{"formula": "BeMgSn2As4", "sg": "I-42m", "xc": "PET-OMAD-S (machine-learned potential)", "elastic constant C44 [GPa]": 35.33, "Poisson's ratio (Hill average)": 0.293, "longitudinal speed of sound in a polycrystal [km/s]": 4.353, "transverse speed of sound in a polycrystal [km/s]": 2.355, "elastic Debye temperature [K]": 269.4}
{"formula": "fluorite-type nickel disilicide", "case": "+2.4% biaxial strain in the (111) plane", "xc": "r2SCAN", "density of states within about 0.2 eV of the Fermi level [states/eV per atom]": 0.286, "mean Fermi velocity [10⁵ m/s]": 6.576, "Drude plasma energy (mean over directions) [eV]": 5.482, "Drude plasma energy (in the basal plane) [eV]": 5.631, "Drude plasma energy (along c) [eV]": 5.172, "resistivity times mean free path, ρλ (mean over directions) [10⁻¹⁶ Ω m²]": 13.30, "experiment": "unstrained NiSi2 (Fm-3m): plasma energy 4.6 eV"}
{"formula": "Sr₂IrBiO₆", "sg": "P1̄, No. 2", "case": "on the lattice of Ba2IrBiO6", "xc": "HSEsol", "net magnetic moment [μB per atom]": 0.20}
{"formula": "NbVCo₂Sb₂", "sg": "P4̄m2, No. 115", "xc": "r2SCAN", "remark": "without LO-TO splitting", "highest zone-center phonon frequency [cm⁻¹]": 256}
{"formula": "Sb₃GaN₂As₂", "sg": "Cmm2, No. 35", "xc": "LDA", "density of states within about 0.2 eV of the Fermi level [states/eV per atom]": 0.272}
{"formula": "Nb₂MnRu", "sg": "Fm3̄m, No. 225", "xc": "HSE06", "remark": "without LO-TO splitting", "highest zone-center phonon frequency [cm⁻¹]": 250}
{"formula": "Ag₂ZnVTe₄", "sg": "I4̄, No. 82", "xc": "HSE06", "density of states within about 0.2 eV of the Fermi level [states/eV per atom]": 0.330, "spin polarisation near the Fermi level [%]": 90.25, "largest spin moment on one atom [μB]": 1.959}
{"formula": "Ti₂WNi", "sg": "Fm3̄m, No. 225", "xc": "PBEsol", "lowest optical phonon at the zone centre (negative if imaginary) [cm⁻¹]": 190.5, "electron-phonon coupling constant λ": 0.121, "electrons' mean free path at 300 K [nm]": 13.78}